DFT results

[GAM] Sr4MgTe5 (R-3m): volume = 37 Å³/atom
[EAM (force field)] MoPt2Cu (Pmmm): bulk modulus = 207 GPa
[DFT-LDA] WMoO4 (tungsten molybdenum oxide) (Cmmm, orthorhombic): density of states within about 0.2 eV of the Fermi level = 0.296 states/eV per atom
[vdW-DF-cx] BiNbO4 (C2/c): mean electron mass = 1.10 m_e
[DFT (PBEsol)] Y2SnN2 (yttrium tin nitride) (I4/mmm, tetragonal): Poisson's ratio (Hill average) = 0.284, longitudinal speed of sound in a polycrystal = 5.213 km/s, transverse speed of sound in a polycrystal = 2.861 km/s, elastic Debye temperature = 370.5 K
[M06-SX] MgYPdRh intermetallic (F-43m, cubic), at the lattice parameters of MgYPdAu (remark: doubtful: the average over energy may be far from the value at the Fermi level itself, and can even change the other way): density of states within about 0.2 eV of the Fermi level = 0.334 states/eV per atom
[r2SCAN meta-GGA] AuPd2In3 (P4/mmm): resistivity times mean free path, ρλ (along c) = 12.64 10⁻¹⁶ Ω m²
[r2SCAN meta-GGA] KB2NbO6 (R-3, rhombohedral): static permittivity = 12
[GFN1-xTB (tight binding)] lonsdaleite germanium, uniaxial [1-100] strain of -2% (remark: without LO-TO splitting): top optical phonon = 239 cm-1; vs lab value: unstrained Ge (4-layer polytype, P63/mmc): highest zone-centre phonon 299 cm⁻¹ (powder, Raman)
[MACE-MPA-0 (machine-learned potential)] silver thioaluminate (Pna2_1, orthorhombic): highest zone-centre vibration of the computed cell = 435.2 cm⁻¹
[evGW0@r²SCAN] ZnCdGa4O8 (C2/m), +1.2% shear strain between [001] and [010]: theoretical smallest direct gap = 2.982 eV
[HSE06+D3] Bi2OS2 (P4/nmm), -1.5% biaxial strain in the (110) plane: volume = 21 Å³/atom
[PBEsol+U] tetragonal scheelite BiVO4 (I41/a): volume = 13 Å³/atom; vs lab value: BiVO4 (Pbcn): volume 13.51 Å³/atom (diffraction)
[HSE06 hybrid DFT] Fr2PdH6 (Fm-3m), at 3 GPa: theoretical smallest direct gap = 4.184 eV
[r2SCAN meta-GGA] V3Pd6Zn2Cd (Cmmm): density of states within about 0.4 eV of the Fermi level = 0.669 states/eV per atom, highest zone-centre vibration of the computed cell = 271.9 cm⁻¹, energy of mixing from VPd2Zn and VPd2Cd in the P4/mmm structure = 14.82 meV/atom
[r2SCAN meta-GGA] Mg2Y3Lu intermetallic (P4/mmm, tetragonal): lowest optical phonon at the zone centre (negative if imaginary) = 67.19 cm⁻¹